DFT results

When Al2 Se3 (Cc) is calculated with DFT (PBEsol), the volume is 25 Å³/atom. Experimentally, it has a volume of 24.63 Å³/atom (diffraction).

We ran RPBE on neutral interstitial O in Ir1 Li2 O6 Re1 (R3) (40-atom cell, from the pure elements) (remark: doubtful: it includes the strain energy of another functional's geometry) and found that its formation energy is 2.4 eV.

We ran DFT (PBEsol) on a neutral vacancy on the Cd sublattice (4-fold site) in As1 Cd2 I1 (R3m) (28-atom cell) (remark: doubtful: the moment doesn't fit the electron count, so bands are partly filled on this k-mesh) and found that its net spin moment of the cell is 1 μB and its largest spin moment on one atom is 0.308 μB.

When the (11-20) facet of α-LiAlO$_2$ (9.8 Å film) is calculated with DFT (PBEsol), the electron affinity is 2.3 eV.

When a neutral vacancy on the Sb sublattice (4-fold site) in Cu2 Sb2 Sr1 (P4/nmm) (30-atom cell, from the pure elements) is calculated with optB88-vdW (remark: doubtful: it includes the strain energy of another functional's geometry), the formation energy is -0.1 eV.

We ran MACE-MPA-0 (machine-learned potential) on Al3 As1 P1 Sb1 (P3m1) and found that its volume is 24 Å³/atom.

We ran DFT (PBEsol) on KInS2 (I-42d) and found that its lowest optical phonon at the zone centre (negative if imaginary) is 58.82 cm⁻¹.

We ran PET-MAD-S 1.6 (machine-learned potential) on N at the C position in Y$_2$CH$_2$ (P-3m1) (1 in 6) and found that its substitution energy is -3.2 eV.

We ran PBE0@PBE on the (10-10) facet of Al1 Ga5 N6 (P31m) (4.8 Å film) and found that its theoretical smallest direct gap is 3.245 eV.

When a neutral Sn vacancy in SnGe5Si2 (P3m1) (32-atom cell) is calculated with PBE+D3(BJ), the density of states within about 0.4 eV of the Fermi level is 0.236 states/eV per atom.

When the (11-20) facet of Ag6 Au1 (R-3) (7.6 Å film) is calculated with DFT (PBEsol), the density of states within about 0.2 eV of the Fermi level is 0.251 states/eV per atom.

We ran PET-OMat-S+D3(BJ) (machine-learned potential) on I4 S3 Sb4 Se1 (Pm) and found that its bulk modulus is 21 GPa.

When HfSi2GeO8 (P-1) is calculated with TPSS, the hole mass (harmonic mean over directions) is 1.586 m_e.

We ran DFT (PBEsol) on Ga1 In1 Sb2 (P3m1) and found that its volume is 32 Å³/atom.

When CrCo2Si (Fm-3m) is calculated with optB88-vdW, the magnetic moment is 1.0 μB/atom.

When a neutral C interstitial in WMo5 (P4/mmm) (24-atom cell, Mo-rich) is calculated with WC (remark: doubtful: it includes the strain energy of another functional's geometry), the formation energy is 1.9 eV.

When Hf at the Bi position in Bi1 Ge2 Sb1 Te5 (R3m) (1 in 4) is calculated with r2SCAN+rVV10, the substitution energy is -1.2 eV.

We ran PET-OMat-S (machine-learned potential) on Al at the Ge position in Ge1 Si7 Ta2 W2 (Cm) (1 in 4) and found that its substitution energy is 0.0 eV.

When the (001) facet of β-FeB (8.0 Å film) is calculated with DFT-LDA, the work function is 4.9 eV. When FeB (Pnma) is measured, the work function is 3.6 eV.

When Mo3 Sb7 (Im-3m) is calculated with r2SCAN meta-GGA, the density of states within about 0.4 eV of the Fermi level is 0.816 states/eV per atom.

When the (11-20) surface of CoNi2Si6 (P-3m1) (3.8 Å film) is calculated with DFT (PBEsol), the work function is 4.7 eV.

When Al at the Ge position in phenacite-type Ge$_3$N$_4$ (1 in 12) is calculated with vdW-DF-cx (remark: doubtful: the moment doesn't fit the electron count, so bands are partly filled on this k-mesh), the net spin moment of the cell is 0.805 μB and the largest spin moment on one atom is 0.182 μB.

We ran DFT (PBE) on the (110) surface of zinc-blende GaAs (F-43m) (16.3 Å film) and found that its electron affinity is 4.2 eV. Experiment gives the (110) surface of GaAs (F-43m) an electron affinity of 4.07 eV (single crystal, (110) face, photoelectric threshold minus gap).

When Al at the Si position (site 2 of 7) in C6 Ge1 Si7 (Cm) (14.3% Al) is calculated with WC (remark: doubtful), the density of states within about 0.4 eV of the Fermi level is 0.107 states/eV per atom.

When As4 In5 Sb1 (I-4m2) is calculated with MACE-MPA-0 (machine-learned potential), the shear modulus (Hill average) is 19.18 GPa, the Young's modulus (Hill average) is 50.88 GPa, the elastic constant C11 is 80.79 GPa, the elastic constant C12 is 24.38 GPa, the elastic constant C13 is 41.68 GPa and the elastic constant C33 is 62.73 GPa.

When Ga2 P1 Sb1 (P-4m2) is calculated with SCAN, the volume is 24 Å³/atom.

When the (11-20) facet of Al1 Nb1 (P-6m2) (8.8 Å film) is calculated with DFT (PBEsol) (remark: doubtful: it includes the strain energy of another functional's geometry), the surface energy is 2.0 J/m2.

We ran DFT (PBE) on a neutral Co vacancy defect (Vac_Co) in O3-CoLiO2 (28-atom cell) and found that its net spin moment of the cell is 2.998 μB and its largest spin moment on one atom is 0.356 μB.

When the (100) facet of Ge1 O4 Sn1 (P-42$_1$m) (4.7 Å film) is calculated with PBE0@PBE, the electron affinity is 5.0 eV.

We ran DFT (PBEsol) on the (10-10) facet of hexagonal diamond Si (16.7 Å film, hydrogen-capped) and found that its ionization potential is 4.4 eV.

When Mn2NiZn (P4/mmm) is calculated with PET-OMat-S (machine-learned potential), the shear modulus (Hill average) is 45.91 GPa, the Young's modulus (Hill average) is 123.8 GPa, the elastic constant C11 is 160.2 GPa, the elastic constant C12 is 125.8 GPa, the elastic constant C13 is 127.1 GPa and the elastic constant C33 is 143.7 GPa.

We ran PW91 on Cd1 Mg1 Sc1 Sr1 (P4mm) and found that its theoretical band gap is 0.0 eV.